First-principles data

Within MACE-MPA-0+D3(BJ) (machine-learned potential), ordered W0.5Mo0.5Se2 in Pmmn, no. 59 is found to have a volume of 21 Å3/atom.
Within DFT (PBE), 2H-Si(11-20) (11.4 Å film, hydrogen-capped) is found to have a theoretical direct gap Eg,dir of 1.386 eV. In experiments on bulk Si (phase not stated), the smallest direct gap is 3.4 eV (4 K).
Within DFT (PBE), ZnCu2O3 in Pmmn, no. 59 is found to have a theoretical energy band gap of 0.0 eV.
Within DFT (PBEsol), the (110) surface of B2 WMo in Pm-3m (8.9 Å film) is found to have an electronic density of states near the Fermi level (within about 0.2 eV) of 0.831 states/eV per atom.
Na2LiAgCl4 in R-3m, no. 166 was studied in DFT (PBE) (remark: doubtful), where its harmonic mean of the directional hole effective masses equals 2.489 m₀.
Within DFT-LDA, α-HgS(10-10) (8.3 Å film) is found to have a theoretical energy band gap of 1.2 eV. Experiment gives bulk HgS (P3221) a band gap of 2.0 eV.
ordered Ge0.5Si0.5O2(010) in Cmmm, no. 65 (15.3 Å film) was studied in HSE06@PBE, where its theoretical direct gap Eg,dir equals 4.236 eV.
The (100) surface of MgSiO3 in C2/m (18.5 Å film) was studied in DFT-LDA, where its ionization potential (IP) equals 8.2 eV.
Within PET-OMat-S (machine-learned potential), WAl12(001) in Im-3, no. 204 (7.5 Å film) is found to have a surface energy per unit area of 1.2 J/m^2.
Within DFT (PBE), BaCaAl8 in Cmmm is found to have a cell length a of 6.306 Å, a lattice constant b of 11.30 Å and a c-axis lattice parameter of 6.312 Å.
The (11-20) surface of Ga2S3 in R-3 (6.2 Å film) was studied in RPBE+D3 (remark: doubtful: it includes the strain energy of another functional's geometry), where its surface energy per unit area equals 0.2 J/m^2.
Within PET-OMat-S (machine-learned potential), the (001) surface of MgPb in C2/m (21.4 Å film) is found to have a surface energy per unit area of 0.3 J/m^2.
The Co_Fe defect in FeNi2 in I4/mmm, no. 139 (11.1% Co) was studied in DFT (PBEsol), where its cell length a equals 2.468 Å, its c-axis lattice parameter equals 10.45 Å, its average distance from the dopant site to its 12 nearest neighbors equals 2.456 Å and its ΔV_atom/V_atom equals -0.163 %.
GeSiCSn(11-20) in P3m1, no. 156 (7.5 Å film) was studied in PBE+rVV10L (remark: doubtful: it includes the strain energy of another functional's geometry), where its surface energy per unit area equals 0.9 J/m^2.
The V_As^{0} defect (next to 3 Al and 1 Ga) in GaAlNAs in P3m1, no. 156 (32-atom cell, from the pure elements) was studied in r2SCAN+D3(BJ) (remark: doubtful: it includes the strain energy of another functional's geometry), where its energy of formation equals 2.1 eV.
Within DFT (PBEsol), AlW2Mo3 in Pm is found to have a volume of 15 Å3/atom.
Within HSE06 hybrid DFT, Hf3SSe5 in P3m1 is found to have a theoretical maximum gap around the Fermi energy of 1.129 eV and a theoretical HOMO-LUMO energy gap ΔEHL of 1.129 eV.
Within PET-OMat-S (machine-learned potential), Al6AsP2Sb3 in Pmm2 is found to have a Voigt–Reuss–Hill shear modulus of 34.40 GPa, an aggregate Young's modulus Y (VRH) of 86.58 GPa, a max. Γ phonon freq. (computed cell) of 404.6 1/cm, an energy relative to the composition-weighted average of Al2AsSb and Al2PSb in their Pmm2 forms of 0.813 meV/atom, a Hill-averaged Poisson ratio of 0.258 and a Vickers hardness predicted by an empirical model of 5.194 GPa.
Within r2SCAN0, a neutral Te vacancy (site 2 of 6) in ScBi2SbTe6 in Cm (30-atom cell) is found to have a theoretical maximum gap around the Fermi energy of 1.218 eV and a theoretical HOMO-LUMO energy gap ΔEHL of 1.218 eV.
Within GLLB-SC, zinc-blende GaN(110) in F-43m, no. 216 (6.4 Å film) is found to have a theoretical direct gap Eg,dir of 3.472 eV. Measurements on bulk GaN (zincblende, F-43m) find a band gap of 3.3 eV (0 K).
Zn substituting for Hg in CaHgBi in F-43m (1 in 8) was studied in DFT (PBEsol), where its energy of substitution equals 0.2 eV.
The (10-10) surface of LiCd in R-3m (6.1 Å film) was studied in DFT (PBEsol), where its theoretical energy band gap equals 0.0 eV.
corundum-type In2O3(0001) in R-3c, no. 167 (4.8 Å film) was studied in DFT (PBEsol), where its ionization potential (IP) equals 5.7 eV. As measured, In2O3 (Ia-3) has an ionisation energy of 8.15 eV.
A (101)-cut slab of Bi2O2Te (about 8 Å thick (on the ordered crystal's own axes), with La for the outermost Bi) was studied in r2SCAN+D3(BJ), where its ionization potential (IP) equals 2.4 eV.
ordered BiSbSe1.5Te1.5 in Pm, no. 6 was studied in r2SCAN+D4, where its average electron effective mass equals 0.15 m₀.
ordered Cd0.4Hg0.2Zn0.4Se0.8S0.2 in Cm, no. 8 was studied in DFT (PBE), where its volume equals 27 Å3/atom.
The V_Mg^{0} defect (next to 2 Ag and 10 Mg) in Mg14AgSb in P-6m2, no. 187 (32-atom cell) was studied in r2SCAN meta-GGA, where its electronic density of states near the Fermi level (within about 0.4 eV) equals 0.373 states/eV per atom.
Within DFT (PBE), a (110) film of BN (about 9 Å thick, with Al for the outermost B) is found to have an E_vac − E_CBM of 2.6 eV.
Within DFT (PBE), the O_i^{0} defect in TaNbO5 in Pmm2, no. 25 (28-atom cell, from the pure elements) is found to have an energy of formation of 3.3 eV.
The V_Sc^{0} defect (site 4 of 4) in YSc4Al2N7 in Cm, no. 8 (42-atom cell) was studied in r2SCAN meta-GGA, where its average nearest-neighbor outward relaxation at the defect site equals 0.164 Å and its maximum change in position of a host atom equals 0.744 Å.
NiAs-type CrSb in P63/mmc, no. 194 was studied in AM05, where its total magnetic moment per atom equals 1.3 Bohr magnetons per atom.
Within SCAN, ordered Sn0.25Si0.25Ge0.5 in C2/m, no. 12 (remark: doubtful: the gap is so narrow that the bands may be crossed or inverted) is found to have a theoretical direct gap Eg,dir of 0.019 eV.